Within GGA-PBE, Au-site Ag in AuGaAl (#119) (doped with 25% silver and biaxially strained by +4.5% in the (001) plane) is found to have a density of states within about 0.4 eV of the Fermi level of 0.317 states/eV per atom.
Within GGA-PBE, Ti3VWSi3 (#182) is found to have an energy of mixing from Ti3V2Si3 and Ti3W2Si3 in the P63/mcm structure of -13.06 meV/atom.
GaY2N3 (P3m1) was studied in GGA-PBEsol, where its lattice constant a equals 3.536 Å and its lattice constant c equals 8.710 Å.
Ni2GaBi (#31) was studied in GGA-PBE, where its volume equals 16 Å³/atom.
Within PBEsol+U, the (110) surface of NbFeSb (F-43m) (4.2 Å film) (remark: doubtful: it includes the strain energy of another functional's geometry) is found to have a surface energy of 2.0 J/m2.
Within MACE-MPA-0 (machine-learned potential), Ti2HfCN2 (#5) is found to have a volume of 11 Å³/atom.
Ga2AlPAs2 (#119) was studied in PW91, where its hole mass (harmonic mean over directions) equals 0.178 m_e.
The (010) surface of ferroelectric NaNO2 (d_slab = 13.5 Å) was studied in PBEsol+D3(BJ), where its electron affinity equals 4.4 eV.
The (110) surface of CuAlTe2 (#122) (d_slab = 8.6 Å) was studied in GGA-PBE, where its ionization potential equals 5.0 eV.
Ti-site Sc in B2 TiRu (#221) (substituted fraction x = 1/16) was studied in r²SCAN (remark: doubtful), where its substitution energy equals 0.4 eV.
Within GGA-PBEsol, the (010) surface of ScCu2AlO4 (#12) (d_slab = 6.1 Å) is found to have an ionization potential of 4.5 eV.
La2RuFeSi2 (#115) was studied in GGA-PBEsol, where its computed band gap equals 0.0 eV.
Within r²SCAN, Sr2Pd3Pt (#166) is found to have a volume of 20 Å³/atom.
Hg-site Au in B2 LiHg (substituted fraction x = 1/16) was studied in r²SCAN (remark: doubtful), where its substitution energy equals -0.4 eV.
Within r²SCAN, a neutral Cu vacancy (6-fold site) in Ba2YCu3O8 (P4/mmm) (28-atom cell) is found to have a density of states within about 0.4 eV of the Fermi level of 0.602 states/eV per atom.
Rb-site K in vacancy-ordered double perovskite Rb2SnBr6 (substituted fraction x = 1/8) was studied in HSE, where its computed gap between filled and empty levels equals 2.367 eV.
Within PET-OMAD-S (machine-learned potential), As-site S (site 3 of 3) in Ga2AsSb (#156) (substituted fraction x = 1/9) is found to have a substitution energy of -0.1 eV.
Within GGA-PBE, the (100) surface of CdZnF4 (Cmmm) (13.9 Å film) is found to have an ionization potential of 8.4 eV.
Within PET-OMat-S (machine-learned potential), In2ClI (C2/m) is found to have a formation energy of -0.8 eV/atom.
Within AM05, Ni-site Fe in fluorite-type NiSi2 (substituted fraction x = 1/16) (remark: doubtful) is found to have a density of states within about 0.4 eV of the Fermi level of 0.292 states/eV per atom.
The (001) surface of GeSiO4 (#14) (d_slab = 7.1 Å) was studied in PBEsol+D3 (remark: doubtful: it includes the strain energy of another functional's geometry), where its surface energy equals 2.3 J/m2.
The neutral Si self-interstitial in alpha-Si3N4 (cell size N_atoms = 28) was studied in GGA-PBEsol, where its computed widest gap near the Fermi level equals 1.860 eV and its computed gap between filled and empty levels equals 0.727 eV. In the lab, undoped Si3N4 (P31c) shows an optical gap of 5.6 eV (powder, diffuse reflectance edge).
Within GGA-PBE, Li4H4SeSO10 (#1) (remark: doubtful: it includes the strain energy of another functional's geometry) is found to have an energy of mixing from Li2H2SeO5 and Li2H2SO5 in the P21 structure of 0.620 meV/atom.
A sheet of Ge2BiSb3Te8 (Cm) (2 layers) was studied in LDA (remark: doubtful), where its work function equals 4.6 eV.
Within BLYP, rock-salt TaC (#225) is found to have a bulk modulus of 300 GPa. As measured, TaC (Fm-3m) has a bulk modulus of 330 GPa.
Fe substituting for Ni in TiNiSi2 (P4/mmm) (1 in 8) was studied in GGA-PBE, where its density of states within about 0.4 eV of the Fermi level equals 0.546 states/eV per atom, its spin polarisation near the Fermi level equals -1.04 %, its net spin moment of the cell equals 1.024 μB and its largest spin moment on one atom equals 1.027 μB.
C-site N (site 4 of 5) in SnSi4C5 (#156) (substituted fraction x = 1/15) was studied in GGA-PBE, where its lattice constant a equals 3.190 Å, its lattice constant c equals 13.09 Å, its mean distance from the doped site to its 4 nearest neighbours equals 1.952 Å and its change in volume per atom equals -0.611 %.
The (110) surface of Li4BaN2 (#141) (d_slab = 6.8 Å) was studied in GGA-PBEsol, where its work function equals 2.7 eV.
La-site Ca in LaB6 (#221) (substituted fraction x = 1/4) was studied in GGA-PBEsol, where its density of states within about 0.4 eV of the Fermi level equals 0.117 states/eV per atom.
Al7SnSe6S2 (#156) (near pair) was studied in r2SCAN+D3(BJ) (remark: doubtful: the reference from which the result counts may be unsound), where its interaction energy of the pair (negative for attraction) equals 0.050 eV.
A 2D sheet of orthorhombic GeSe (4 monolayers) was studied in LDA, where its ionization potential equals 4.8 eV. When GeSe (orthorhombic (GeS-type, Pnma)) is measured, the ionisation energy is 5.47 eV (photoemission).
Within PBEsol0, Zr substituting for Y in elpasolite Rb2NaYF6 (Fm-3m) (1 in 4) is found to have a computed widest gap near the Fermi level of 7.374 eV, a computed gap between filled and empty levels of 2.058 eV, a net spin moment of the cell of 1 μB and a largest spin moment on one atom of 0.753 μB.